{"compound": "AgCl", "space_group": "P6₃mc", "method": "DFT (PBEsol)", "remark": "without LO-TO splitting", "top zone-centre optical mode [cm⁻¹]": 210, "lab value": "AgCl (Fm-3m): highest zone-centre phonon = 105 cm⁻¹ (290 K, far-infrared reflection)"}
{"compound": "L12 MgAg3", "space_group": "Pm-3m", "method": "DFT (r2SCAN)", "DOS within ~0.2 eV of EF [states/eV per atom]": 0.276, "⟨vF⟩ [10⁵ m/s]": 12.79}
{"compound": "CeYIr₆B₄", "space_group": "P6/mmm", "method": "DFT (PBE)", "remark": "doubtful: it includes the strain energy of another functional's geometry", "formation energy [eV/atom]": -0.66}
{"compound": "Cd₄Zn₄STe₇", "space_group": "Cm", "system": "biaxial ε∥ = -2%, (100) plane", "method": "MACE-MPA-0+D3(BJ) (machine-learned potential)", "energy relative to the unstrained structure [meV per atom]": 4.067, "average of the two in-plane principal stresses (tension taken as positive) [GPa]": -1.085}
{"compound": "TlPbBr3", "space_group": "Pm-3m", "system": "on the lattice of KPbBr3", "method": "DFT (r2SCAN)", "remark": "doubtful", "electron effective mass [mₑ]": 0.63}
{"compound": "HfZr", "space_group": "P6̄m2", "system": "biaxial ε∥ = -4.5%, (0001) plane", "method": "DFT (PBEsol)", "lowest optical phonon frequency at Γ (imaginary shown as negative) [cm⁻¹]": 62.55}
{"compound": "BaMn₃O₇", "space_group": "Pmmn", "method": "PBE+U", "mean atomic volume [Å³/atom]": 15.3}
{"compound": "CaAl2HfO6", "space_group": "R32", "method": "vdW-DF-C09", "remark": "doubtful: it includes the strain energy of another functional's geometry", "formation energy [eV/atom]": -3.47}
{"compound": "karelianite (V₂O₃)", "system": "biaxial ε∥ = +1.5%, (0001) plane", "method": "PBEsol+U", "largest local magnetic moment (spin contribution) [μ_B]": 1.844, "lab value": "unstrained V2O3 (R-3c): ordered moment = 1.2 μB (for V)"}
{"compound": "In2AlN3", "space_group": "P-3m1", "method": "DFT (PBE)", "remark": "without LO-TO splitting", "top zone-centre optical mode [cm⁻¹]": 585}
{"compound": "AlPS₄", "space_group": "I222", "method": "DFT (r2SCAN)", "remark": "doubtful: it includes the strain energy of another functional's geometry", "formation energy [eV/atom]": -0.71}
{"compound": "CuO", "space_group": "P63mc", "method": "vdW-DF-C09", "DOS within ~0.2 eV of EF [states/eV per atom]": 1.092, "⟨vF⟩ [10⁵ m/s]": 2.461}
{"compound": "BaLaCo₂O₆", "space_group": "P4/mmm", "system": "ferromagnetically ordered", "method": "DFT (r2SCAN)", "remark": "doubtful", "largest local magnetic moment (spin contribution) [μ_B]": 2.015}
{"compound": "In₂AlGaO₆", "space_group": "R3", "system": "+2.25% shear, axes [11̄00] and [0001]", "method": "DFT (LDA)", "remark": "doubtful", "orientationally averaged effective hole mass (harmonic average) [mₑ]": 1.549}
{"compound": "MoFe₂B₄", "space_group": "Immm", "system": "under biaxial strain of +2.25% in the (100) plane, other dimensions fixed", "method": "DFT (PBE)", "magnetic moment per atom [μB/atom]": 0.21}
{"compound": "BaPbTi₂O₆", "space_group": "P4/mmm", "system": "pressurized to 10 GPa", "method": "PET-OMAD-S (machine-learned potential)", "mean atomic volume [Å³/atom]": 11.7}
{"compound": "SnGe₉", "space_group": "Imm2", "system": "biaxial ε∥ = -2%, (100) plane", "method": "DFT (r2SCAN)", "energy relative to the unstrained structure [meV per atom]": 10.30, "average of the two in-plane principal stresses (tension taken as positive) [GPa]": -3.352}
{"compound": "ZrSnSSe₃", "system": "2D form, +2.4% uniaxial strain along the shortest lattice vector", "method": "DFT (PBE)", "in-plane lateral strain [%]": -1.013}
{"compound": "β-Si₃N₄", "system": "uniaxial strain ε = +1.2% along [11̄00]", "method": "DFT (PBE)", "calculated minimum vertical band gap [eV]": 4.544, "lab value": "unstrained Si3N4 (cubic spinel, Fd-3m): band gap = 4.8 eV (powder, soft X-ray absorption and emission spectroscopy)"}
{"compound": "NbW₃Se₈", "space_group": "Pmm2", "method": "LAK", "calculated band-gap energy [eV]": 0.00}
{"compound": "Ta₃AlC₂ MAX phase", "method": "revPBE", "mean atomic volume [Å³/atom]": 13.5, "lab value": "volume = 13.32 Å³/atom (293 K, diffraction)"}
{"compound": "RbBSe₃", "space_group": "P2₁/c", "system": "biaxial ε∥ = -0.8%, (100) plane", "method": "PBE0@PBE", "calculated minimum vertical band gap [eV]": 3.351}
{"compound": "RuNi₃Ge₃Si", "space_group": "Pm", "system": "biaxial ε∥ = +2.4%, (001) plane", "method": "DFT (PBEsol)", "calculated band-gap energy [eV]": 0.00}
{"compound": "MnFe₂Co", "space_group": "C2/m", "system": "uniaxial strain ε = -3.6% along [100]", "method": "DFT (PBE)", "DOS within ~0.2 eV of EF [states/eV per atom]": 0.995, "spin polarization near EF [%]": 29.58, "largest local magnetic moment (spin contribution) [μ_B]": 2.360, "stress along the uniaxial loading direction (positive for tension) [GPa]": -10.23}
{"compound": "Pt2HgSe3", "space_group": "P-3m1", "method": "hybrid DFT (HSE06)", "calculated band-gap energy [eV]": 0.00}
{"compound": "MgHgSeTe", "space_group": "P3m1", "method": "DFT (PBEsol)", "bulk modulus K [GPa]": 43}
{"compound": "ZnLa₂P₂Te", "space_group": "P6̄m2", "method": "PET-OMat-S (machine-learned potential)", "GH [GPa]": 5.86, "Hill-averaged Young's modulus [GPa]": 16.85, "elastic stiffness constant C11 [GPa]": 63.42, "elastic stiffness constant C12 [GPa]": 33.17, "elastic stiffness constant C13 [GPa]": 34.38, "elastic stiffness constant C33 [GPa]": 82.70}
{"compound": "zinc-blende InP", "space_group": "F-43m", "method": "GFN1-xTB (tight binding)", "mean atomic volume [Å³/atom]": 26.7, "lab value": "volume = 25.27 Å³/atom (diffraction)"}
{"compound": "rock-salt InN", "method": "DFT (PBE)", "mean atomic volume [Å³/atom]": 13.3, "lab value": "InN (P63mc): volume = 15.39 Å³/atom (diffraction)"}
{"compound": "Rh3PtNi2Al6", "space_group": "P4mm", "method": "AM05", "DOS within ~0.4 eV of EF [states/eV per atom]": 0.389}
{"compound": "HfZrO₄", "system": "2D form, uniaxially strained in-plane by +2%, normal to a shortest lattice vector, remaining dimensions unchanged", "method": "GLLB-SC", "calculated minimum vertical band gap [eV]": 7.763}
{"compound": "K₂CuP", "space_group": "Cmcm", "method": "DFT (PBEsol)", "mean atomic volume [Å³/atom]": 25.4}